Calculated properties

Crystal	Symmetry	System	measured	Theory	Result
Pb2ZrO2Se2	I4/mmm, tetragonal	-	-	r²SCAN+SOC	volume 20.5 Å³/atom
NaRhF6	R-3, rhombohedral	+1% biaxial strain in the (0001) plane	-	MVS	electronic density of states near the Fermi level (within about 0.2 eV) 0.890 states/eV per atom; spin polarisation in the vicinity of the Fermi level -100 %; largest local spin magnetic moment μ_spin 1.241 μB
chalcopyrite CuAlSe2	I-42d	-	volume 21.54 Å³/atom (diffraction)	MS-B86bl	volume 21.9 Å³/atom
Mo2CoAl3	R-3m, rhombohedral	on the lattice of Ta2CoAl3	-	r2SCAN	average nearest-neighbor distance 2.547 Å; mean bond length between the Mo site and its 16 nearest neighbours 2.953 Å